* Ga<sub>4</sub>Te<sub>3</sub>Se (P3m1, no. 156): r2SCAN+D3(BJ) formation enthalpy -0.5 eV/atom
* intermetallic Li<sub>5</sub>Pd (P-62m, no. 189): TPSS formation enthalpy -0.1 eV/atom
* Cd<sub>2</sub>HgBe<sub>2</sub>Te<sub>5</sub> (cadmium mercury beryllium telluride) (R3m, no. 160): DFT (PBEsol) formation enthalpy -0.2 eV/atom
* intermetallic InYAl (P6<sub>3</sub>/mmc, no. 194): OFR2 formation enthalpy -0.5 eV/atom
* Sn<sub>2</sub>Ge<sub>3</sub>C (Imm2, no. 44): DFT-LDA formation enthalpy 0.4 eV/atom
* CaAuCuSi<sub>2</sub> (calcium gold copper silicide) (I-4m2, no. 119): DFT-LDA formation enthalpy -0.5 eV/atom
* lithium metaaluminate (LiAlO<sub>2</sub>) (Pna2<sub>1</sub>, no. 33): r2SCAN+D3(BJ) (remark: doubtful: it includes the strain energy of another functional's geometry) formation enthalpy -3.0 eV/atom [experiment: LiAlO2 (P41212): formation enthalpy -1190 kJ/mol (298 K, Kubaschewski's thermochemical tables)]
* pyrite-type MgSe2 (Pa-3): DFT (PBEsol) formation enthalpy -0.8 eV/atom
* Lu<sub>2</sub>Rh<sub>2</sub>Sb (lutetium rhodium antimonide) (Immm, no. 71): r2SCAN+SOC formation enthalpy -1.0 eV/atom
* intermetallic ScTaMo<sub>4</sub> (F-43m, no. 216): SOGGA formation enthalpy 0.0 eV/atom
* InBiCl6 (P312): BEEF-vdW formation enthalpy -1.2 eV/atom
* intermetallic Ba<sub>2</sub>Pt<sub>3</sub> (R-3m, no. 166): BEEF-vdW formation enthalpy -0.8 eV/atom